SnGa4Sb2Te (I-4); HSE06 hybrid DFT; computed smallest direct band-gap energy Eg,dir: 0.58 eV; ρ: 5.41 g/cm³; signed distance to the hull of all other phases (positive above): 23 meV atom⁻¹
Fe4CoZnO8 (R3m); r²SCAN+U; computed bandgap: 1.50 eV [measured: Fe4CoZnO8 (alloy, Fd-3m): band gap = 1.31 eV (diffuse reflectance)]
ReW3 (Fm-3m); r2SCAN meta-GGA; ρ: 19.61 g/cm³; E_coh per atom: 7.83 eV per atom; DOS(EF): 0.654 per eV per atom
BaCaVO(PO4)2 (P21/c); r²SCAN+U; E_f: -2.99 eV per atom
Ca2BaN2 (P-3m1); the RPA on formation and cohesion (on r²SCAN's orbitals); E_coh (RPA): 3.55 eV per atom; compound formation energy from RPA total energies: -0.66 eV per atom
CuBi2O4 (P4/ncc); r2SCAN meta-GGA; elongation at peak tensile stress: 28 %; ideal tensile strength in the [001] direction: 16.5 GPa
Fe4GaAl3 (Pmmm); r2SCAN meta-GGA; modulus of elasticity in shear: 80 GPa; Young's modulus E: 202 GPa
tetrataenite (NiFe); r2SCAN meta-GGA; maximum atomic magnetic moment μ_max: 2.95 μB; saturation magnetisation μ_0M_s: 1.85 T; spin polarization ratio at the Fermi energy (absolute value): 55 %; min(E_non-FM) − EFM: 137 meV per magnetic atom [measured: Fe0.5Ni0.5 (alloy, Fm-3m): ordered moment = 2.6 μB (for Fe, neutron diffraction and magnetometry); NiFe (Fm-3m): saturation magnetisation = 1.6 T (300 K, saturation flux density, quasi-static)]
V5Ti (C2/m), (110) surface; DFT (PBEsol); surface energy per unit area: 2.67 J m-2
Cu8ZrMg3 (P3m1); r2SCAN meta-GGA; ρ: 6.58 g/cm³; signed distance to the hull of all other phases (positive above): 4 meV atom⁻¹; E_coh per atom: 3.64 eV per atom; DOS(EF): 0.56 per eV per atom
BiAuPd4 (P4/mmm); r2SCAN meta-GGA; V/N: 16.9 A^3/atom
In6Ba4O13 (Iba2), (001) surface; DFT (PBEsol) (remark: perhaps lowered by a distortion); surface energy per unit area: 0.96 J m-2
beta-Sn; r2SCAN meta-GGA; modulus of elasticity in shear: 25 GPa; Young's modulus E: 66 GPa [measured: shear modulus = 20.38 GPa (tetragonal, polycrystal), Young's modulus = 50 GPa (293 K, annealed)]
CF4 (C2/c), (110) surface; r²SCAN+D4; surface energy per unit area: 0.06 J m-2
MnCd3Te4 (Pmm2); r²SCAN+rVV10; magnetization M: 0.00 μ_B/atom
Sr4GeBr4 (C2/m); r2SCAN meta-GGA; ρ: 3.73 g/cm³; signed distance to the hull of all other phases (positive above): -9 meV atom⁻¹; E_coh per atom: 3.67 eV per atom